At the r2SCAN meta-GGA level, Fe2Co3NiCuTe (R-3m) shows a bulk modulus of 66 GPa.

According to r2SCAN meta-GGA, rhombohedral Sc2TeSe (R-3m, rhombohedral) has a mean surface energy of the equilibrium shape of 0.44 J/m², a share of the equilibrium shape on its main form of face of 100 %, a flatness of the equilibrium shape of 1, an elongation of the equilibrium shape of 1.01, a sphericity of the equilibrium shape of 0.81 and a formation energy of a 5 nm particle of -1.460 eV per atom.

According to r²SCAN+rVV10, CsB2C4N (Amm2) has a magnetic moment of 0.00 μB/atom.

At the r2SCAN meta-GGA level, tetragonal ScZr2As (P42/n, tetragonal) shows a formation energy of -0.85 eV/atom.

At the r2SCAN meta-GGA level, orthorhombic Hf2TiO6 (Pbca, orthorhombic) shows a bulk modulus of 202 GPa.

According to r2SCAN meta-GGA, tetragonal Ni5Rh2Ga (P4/mmm, tetragonal) has a largest atomic moment of 0.95 μB, a magnetisation of 0.59 T, a size of the spin polarisation at Fermi level of 45 % and a lead of parallel spins over the best other order of 18 meV per magnetic atom.

According to HSE06 hybrid DFT, tetragonal Li4Cu6Mg2As4S13 (I-42m, tetragonal) has a calculated band gap of 2.52 eV.

According to the study of doping limits (r²SCAN, against HSE06's band edges), monoclinic Ba3PtO4 (C2/m, monoclinic) has a p-type doping limit above the valence-band top of -0.48 eV and a n-type doping limit below the conduction-band bottom of 0.42 eV.

According to r2SCAN meta-GGA, tetragonal ScTi2TaN4 (I4/mmm, tetragonal) has a density of 7.71 g/cm³, an energy above competing phases of 103 meV/atom, a cohesive energy of 6.87 eV/atom and a states at Fermi level of 0.38 per eV per atom.

According to r2SCAN meta-GGA, H at an interstitial site in cubic Y7Ni22 (Fm-3m, cubic) has a binding energy of one added H atom of 1.07 eV, a volume that one added H atom takes up of -1.5 Å³ and a change of the cell's net moment with one H atom added of -0.16 μB.

At the DFT-LDA level, the (0001) surface plane of trigonal Hf2Cd2N (P-3m1, trigonal) shows a surface energy of 1.10 J/m2.

According to the study of a defect (r²SCAN+rVV10, against HSE06's band edges), H at an interstitial site in monoclinic In2GaTe3 (C2/m, monoclinic) has a defect's formation energy in mid-gap, under the growth that favours it of 1.43 eV.

At the r²SCAN+rVV10 level, the (001) surface plane of orthorhombic K2CuVSe4 (Fddd, orthorhombic) shows a surface energy of 0.18 J/m2.

At the r2SCAN meta-GGA level, orthorhombic RbMo2O6 (Cmmm, orthorhombic) shows a magnetic moment of 0.00 μB/atom.

According to r2SCAN meta-GGA, hexagonal KZnAs (P63/mmc, hexagonal) has a volume of 26.2 Å³/atom. When it is measured, the volume is 26.43 Å³/atom (diffraction).

According to r²SCANh, triclinic Ag15CuTa15NbO48 (P1, triclinic) has an energy above competing phases of 19 meV/atom.

According to r2SCAN meta-GGA, the (212) surface of FeNi2Rh (P4/mmm) has a surface energy of 2.39 J/m2.

At the HSE06 hybrid DFT level, tetragonal Li6TeS2 (I4/mmm, tetragonal) shows a formation energy of -1.33 eV/atom.

At the r2SCAN meta-GGA level, Ti2TcFe (P4/mmm) shows a volume of 14.2 Å³/atom.

According to r2SCAN meta-GGA, tetragonal Sc4Zr4In (I4/mmm, tetragonal) has a volume of 23.4 Å³/atom.

According to r²SCAN+U, trigonal Mn11Ta4O21 (P-3c1, trigonal) has a largest atomic moment of 4.21 μB, a magnetisation of 0.00 T and a lead of parallel spins over the best other order of -39 meV per magnetic atom.

According to r²SCAN+rVV10, monoclinic Ga3Sb17 (Cm, monoclinic) has a density of 6.32 g/cm³, an energy above competing phases of 36 meV/atom, a cohesive energy of 2.86 eV/atom and a states at Fermi level of 0.06 per eV per atom.

At the HSE06 hybrid DFT level, monoclinic Sr12GdBi10Cu12ScS36 (Pm, monoclinic) shows a calculated band gap of 2.36 eV.

At the r2SCAN meta-GGA level, tetragonal Li2AgMg2In3S8 (P-4, tetragonal) shows a density of 3.44 g/cm³, an energy above competing phases of 12 meV/atom and a cohesive energy of 3.64 eV/atom.